TaW$_3$Se$_8$ in No. 187, +2% [11$\bar{2}$0] uniaxial strain, lateral dimensions fixed by GFN1-xTB (tight binding) -> DOS within ~0.4 eV of E$_F$ 0.320 states/eV per atom, energy relative to the unstrained structure 3.673 meV atom⁻¹, longitudinal stress in uniaxial tension (+) or compression (−) 3.091 GPa
hcp Ar in P63/mmc by OFR2 -> theoretical direct band gap 8.625 eV [experimental value: Ar (Fm-3m): band gap 14.2 eV (exciton series limit in absorption and reflection)]
Cu$_2$Cr$_3$TaS$_8$ in No. 166 by SevenNet-0 (machine-learned potential) (remark: not the ground state) -> Voigt–Reuss–Hill shear modulus 33.05 GPa, Young's modulus E in the Hill approximation 88.46 GPa, elastic stiffness constant C$_{11}$ 142.2 GPa, elastic stiffness constant C$_{12}$ 73.61 GPa, elastic stiffness constant C$_{13}$ 64.21 GPa, elastic stiffness constant C$_{33}$ 133.1 GPa
Cu$_4$Al$_2$InBS$_8$ in No. 5, ε$_{biax}$ = +1% in the (001) plane, all other strains zero by TM -> effective mass of electrons 0.22 m_0
Cd$_4$S$_2$SeTe in No. 156, uniaxial [0001] strain of -1% by Stillinger-Weber (force field) -> lowest optical phonon frequency at Γ (imaginary shown as negative) 48.01 cm-1
PbSnS$_3$ in No. 127 by MACE-MPA-0 (machine-learned potential) -> lowest optical phonon frequency at Γ (imaginary shown as negative) -102.6 cm-1
Hf$_2$ZrTiO$_8$ in No. 12, biaxial ε$_∥$ = +1.5%, (001) plane by MACE-MPA-0 (machine-learned potential) -> energy relative to the unstrained structure 4.898 meV atom⁻¹, mean in-plane stress σ$_∥$ (positive = tensile) 4.209 GPa
Hf$_3$Zr$_2$NbN$_6$ in No. 156 by GGA-PBEsol -> DOS within ~0.4 eV of E$_F$ 0.283 states/eV per atom, Voigt–Reuss–Hill shear modulus 169.8 GPa, Young's modulus E in the Hill approximation 424.4 GPa, elastic stiffness constant C$_{11}$ 536.8 GPa, elastic stiffness constant C$_{12}$ 153.0 GPa, elastic stiffness constant C$_{13}$ 149.4 GPa
Hf$_2$N$_2$Se in No. 194 by MS0 -> effective mass of electrons 0.43 m_0
L10 NiPt in P4/mmm, +1.5% shear strain between [001] and [100] by DFT-LDA -> DOS within ~0.2 eV of E$_F$ 1.756 states/eV per atom, Fermi velocity averaged over the Fermi surface 2.929 10⁵ m/s, spin polarisation in the vicinity of the Fermi level -24.70 %, maximum site-projected spin moment 0.486 Bohr magnetons, energy relative to the unstrained structure 1.269 meV atom⁻¹, shear component of the stress tensor 2.124 GPa [experimental value: unstrained Ni0.5Pt0.5 (alloy, Fm-3m): ordered moment 0.28 μB (for Ni, magnetic diffuse neutron scattering)]
C$_{20}$H$_{12}$Br$_2$N$_4$O$_4$ in No. 9 by SevenNet-l3i5+D3(BJ) (machine-learned potential) -> formation energy -0.17 eV/atom
LiTl$_2$CoF$_6$ in No. 15 by PBE+U -> formation energy -2.37 eV/atom
AlH3 in R-3c, at 5 GPa by vdW-DF-C09 -> volume per atom 7.4 Å³/atom [experimental value: AlH3 (Pnnm) at ambient pressure: volume 9.52 Å³/atom (293 K, diffraction)]
InSeO3H in P-1 by r2SCAN meta-GGA -> theoretical direct band gap 2.906 eV
CaPt2ZnGe in P4/nmm by HSE06 hybrid DFT -> theoretical VBM–CBM gap 0.00 eV
In2Cu in P-3m1 by r2SCAN meta-GGA -> density 7.688 g/cm^3, average nearest-neighbor distance 2.803 Å, unit cell dimension a 3.249 Å, c-axis length 13.85 Å, In-site bond length averaged over the 12 nearest neighbours 3.223 Å